## Cu2Se (Pnnm)
r2SCAN+rVV10 results
calculated density: 6.98 g/cm^3
E_hull (compound itself excluded from the hull): 74 meV per atom
E_coh: 3.72 eV per atom
total density of states (TDOS) at E_F: 0.02 per eV per atom
expt.: Cu2Se (berzelianite, Fm-3m): density 6.835 g/cm³ (X-ray); Cu2Se (phase not stated): cohesive energy 3.34 eV per atom (heats of formation)

## K3TeI (R3c)
r2SCAN+rVV10 results
magnetic moment: 0.00 μB per atom

## TiSrO3 (C2/m)
r2SCANh results
atomic volume: 14.1 Å3/atom
expt.: TiSrO3 (Pm-3m): volume 11.91 Å³/atom (diffraction)

## AlGa2Ir2Fe (P4/nmm)
DFT (r2SCAN) results
enthalpy of formation: -0.48 eV per atom

## Na3Al3Sb4 (I-43d)
hybrid DFT (HSE06) results
calculated smallest direct gap: 1.17 eV

## Pt4Zn5Mg3O16 (P2/m), start: r²SCAN
GW (G0W0@r2SCAN) results
calculated band-gap energy: 3.00 eV

## MgNi2B2O6(101) (Pnnm)
r2SCAN+U results
surface energy γ: 0.86 J/m²

## SrReO4 (Cmcm), double counting: following, kelvin: 600, wavelength: 633
r2SCAN+DMFT at 600 K with no U on the anions results
band gap in the paramagnetic state (DMFT optics): 0.0 eV